Calculated properties

According to DFT-PBEsol, ZnCd2PbSe4 (Pm) has a mean electron effective mass of 0.28 electron masses.

At the rVV10 level, V3Se2 (I4/mmm) shows a density of states within about 0.2 eV of the Fermi level of 0.702 states/eV per atom, a shear modulus (Hill average) of 33.92 GPa, a Young's modulus (Hill average) of 87.49 GPa, an elastic constant C11 of 237.0 GPa, an elastic constant C12 of 73.09 GPa and an elastic constant C13 of 17.28 GPa.

According to DFT-PBEsol, cubic perovskite CaSnO3 (Pm-3m) (remark: without LO-TO splitting) has a highest zone-center phonon frequency of 741 cm⁻¹.

At the PET-MAD-S 1.6 (machine-learned potential) level, BiGa4As3 (P-43m) shows a mean lattice thermal conductivity at 300 K of 14.86 W/(m K) and a mean lattice thermal conductivity at 300 K with a single isotope of each element of 15.05 W/(m K).

At the DFT-HSE06 level, Ti3Pt3Ge2Sn (I-4m2) shows a computed smallest direct gap of 1.635 eV.

According to rVV10, Sn2TiSe6 (C2/m) (on the lattice of ZrSn2Se6) has a lowest optical phonon at the zone centre (negative if imaginary) of -100.7 cm⁻¹.

In experiments on unstrained SiO2 (P42/mnm), the optical gap is 8.75 eV (single crystal, 290 K, optical absorption threshold). At the DFT-HSE06 level, coesite (silicon(IV) oxide) (-1% biaxial strain in the (010) plane) shows a computed smallest direct gap of 7.948 eV.

At the PET-OMAD-S (machine-learned potential) level, BaLi4N2 (I41/amd) (remark: doubtful) shows a mean lattice thermal conductivity at 300 K of 6.448 W/(m K), a lattice thermal conductivity across the c axis at 300 K of 8.588 W/(m K), a lattice thermal conductivity along the c axis at 300 K of 2.168 W/(m K) and a mean lattice thermal conductivity at 300 K with a single isotope of each element of 6.604 W/(m K).

According to SCAN+rVV10, GdScO2 (R-3m) has a net magnetic moment of 1.75 μB per atom.

According to DFT-PBEsol, Ag2BaBr8 (I422) (+2% uniaxial strain along [110], other dimensions held) has a computed band gap of 0.00 eV.

According to PET-OMAD-S+D3(BJ) (machine-learned potential), Ga4In2NP4As (P1) (+1% biaxial strain in the (100) plane) has a lowest optical phonon at the zone centre (negative if imaginary) of 61.47 cm⁻¹.

According to WC, SrMgAg2In2 (C2/m) has a density of states within about 0.4 eV of the Fermi level of 0.412 states/eV per atom.

According to DFT-r2SCAN, CoLuBN (P4/nmm) (on the lattice of YCoBN) has a resistivity at 300 K of 17.8 μΩ cm.

At the DFT-PBEsol level, ordered Ba0.5Ca0.5SnO3 (Imm2) (remark: without LO-TO splitting) shows a highest zone-center phonon frequency of 715 cm⁻¹.

According to DFT-HSE06, Ge4TeSe3 (R3m) has a computed band gap of 0.25 eV.

At the r²SCAN+rVV10 level, NiTaSi (F-43m) (-2% biaxial strain in the (001) plane) shows a density of states within about 0.2 eV of the Fermi level of 0.670 states/eV per atom, a mean Fermi velocity of 4.084 10⁵ m/s, a Drude plasma energy (mean over directions) of 4.813 eV, a Drude plasma energy (in the basal plane) of 4.937 eV, a Drude plasma energy (along c) of 4.556 eV and a resistivity times mean free path, ρλ (mean over directions) of 9.397 10⁻¹⁶ Ω m².

According to rev-vdW-DF2, GaTa2C (R3m) has a volume of 14.2 Å³ per atom.

At the optB86b-vdW level, InAl4P4As (R3m) shows a mean electron effective mass of 0.34 electron masses.

Measurements on unstrained HgS (P3121) find a band gap of 2.0 eV (red form). At the HSE06+D3(BJ) level, cinnabar (mercury(II) sulfide) (+1.6% biaxial strain in the (11-20) plane, other dimensions held) shows a computed band gap of 2.25 eV.

According to SCAN0, Na3TeF (Pm-3m) (+1.2% uniaxial strain along [111]) has a computed smallest direct gap of 4.528 eV.

At the SevenNet-0 (machine-learned potential) level, Pd4Mo (R-3m) (-0.75% biaxial strain in the (0001) plane) shows a lowest optical phonon at the zone centre (negative if imaginary) of 47.67 cm⁻¹.

According to DFT-r2SCAN, Ta2AlScO8 (P2/m) has a hole mass (harmonic mean over directions) of 1.869 m_e.

At the DFT-HSE06 level, ordered Be2ZnS1.5Se1.5 (P3m1) shows a formation energy of -0.95 eV per atom.

According to DFT-PBEsol, AuCaSrSb (F-43m) (remark: without LO-TO splitting) has a highest zone-center phonon frequency of 153 cm⁻¹.

At the DFT-HSE06 level, CrAu2O2 (P-3m1) (on the lattice of Ag2CrO2) shows a spin polarisation near the Fermi level of 74.95 % and a largest spin moment on one atom of 2.594 μB.

According to DFT-r2SCAN, BiTaO5 (P4/n) (remark: without LO-TO splitting) has a highest zone-center phonon frequency of 797 cm⁻¹.

According to DFT-PBEsol, ScTaO4 (scandium orthotantalate) (Cmc21) (remark: without LO-TO splitting) has a highest zone-center phonon frequency of 960 cm⁻¹.

At the MS2 level, Mg2ZnSTe2 (Imm2) shows a formation energy of -0.87 eV per atom.

At the PET-OMAD-S (machine-learned potential) level, pyrite-type MgSe2 (Pa-3) shows a Poisson's ratio (Hill average) of 0.272, a longitudinal speed of sound in a polycrystal of 4.372 km/s, a transverse speed of sound in a polycrystal of 2.447 km/s and an elastic Debye temperature of 289.2 K.

According to MACE-MPA-0 (machine-learned potential), LaNiAl4Ge2 (R-3m) (+2% biaxial strain in the (0001) plane) has a lowest optical phonon at the zone centre (negative if imaginary) of 60.75 cm⁻¹.

At the SevenNet-0 (machine-learned potential) level, ZnAgCl3 (P-31m) (remark: without LO-TO splitting) shows a highest zone-center phonon frequency of 234 cm⁻¹.

At the DFT-r2SCAN level, NaInW2O8 (sodium indium double tungstate) (P-3m1) shows a static dielectric constant of 6.8.